r2SCAN predicts that Ti$_{6}$AuZn intermetallic (space group Fm-3m) has a formation enthalpy of -0.18 eV atom⁻¹.
r2SCAN gives the (111) surface of Zr$_{2}$Ni$_{2}$Ag intermetallic (space group P4/mbm) (NSP calculation) a surface energy of 1.91 J/m2.
DD-r2SCANH with spin-orbit coupling predicts that cubic lead hafnate (space group Pm-3m) has a calculated E$_{g}$ of 3.56 eV. In experiments on PbHfO3 (perovskite, Pbam), the band gap is 3.4 eV (optical measurement).
HSE06 predicts that ordered Mg$_{0.25}$Hg$_{0.75}$S (space group P-43m) has a calculated E$_{g}$ of 1.34 eV.
r2SCAN gives TbTa$_{2}$Os$_{2}$ intermetallic (space group I4/mmm) a mean atomic volume of 20.3 Å^3/atom.
r2SCAN predicts that TbPdGe (terbium palladium germanide) (space group Pnma) (remark: 4f moments left out) has a net magnetization of 0.00 Bohr magnetons per atom.
r2SCAN gives the zinc-blende cobalt mononitride (331) surface (NSP calculation) a surface energy of 1.45 J/m2.
r2SCAN gives Cu2AlBS4 (space group I-4) a mass density of 3.77 g/cc, an E$_{hull}$ (compound itself excluded from the hull) of 12 meV per atom and a cohesive energy E$_{c}$ of 4.37 eV atom⁻¹.
G0W0@r2SCAN (with r2SCAN's spin-orbit coupling added) gives Ca$_{3}$SnSe$_{4}$ (calcium tin selenide) (space group P4/mmm) a smallest direct bandgap in single-shot GW (G₀W₀) with spin–orbit effects of 0.88 eV and a calculated E$_{g}$,dir − E$_{g}$ (G0W0+SOC) of 0.02 eV.
r2SCAN gives the ordered Mg$_{0.875}$Zn$_{0.125}$SbF$_{5}$ (1-11) surface (space group P1) a surface energy of 0.45 J/m2.
G0W0@r2SCAN (with r2SCAN's spin-orbit coupling added) gives ordered ZnSe$_{0.2}$S$_{0.8}$ (space group I-4m2) a smallest direct bandgap in single-shot GW (G₀W₀) with spin–orbit effects of 3.30 eV and a calculated E$_{g}$,dir − E$_{g}$ (G0W0+SOC) of 0.00 eV.
DD-RSH-CAM with spin-orbit coupling predicts that ZnHfO$_{3}$ (zinc hafnium oxide) (space group R-3c) has a calculated DD-RSH-CAM direct–fundamental gap difference E$_{g}$,dir − E$_{g}$ of 0.03 eV.
r2SCAN+rVV10 predicts that Ca$_{2}$K$_{2}$Si$_{2}$O$_{7}$ (space group C2/m) has a calculated E$_{g}$ of 4.08 eV.
r2SCAN predicts that Ba$_{2}$NbO$_{4}$ (barium niobium oxide) (space group I4/mmm) has a bulk modulus of 121 GPa.
PBEsol predicts that Pt$_{3}$Ge (platinum germanide) (space group I4/mcm) has a net magnetization of 0.00 Bohr magnetons per atom.
a learned potential, on slabs that it relaxed and DFT didn't gives SrEr2O4 (space group Pnma) a ⟨γ⟩_Wulff (MLIP-relaxed slabs, not DFT-relaxed) of 1.36 J/m2, an area fraction of the dominant facet family in the Wulff shape (MLIP-relaxed slabs, no DFT relaxation) of 33 %, a Wulff shape flatness (MLIP-relaxed slabs, no DFT relaxation) of 1.1, an elongation of the Wulff construction from slabs optimized with a machine learning interatomic potential but not with DFT of 1.087 and a Wulff shape sphericity (MLIP-relaxed slabs, no DFT relaxation) of 0.93.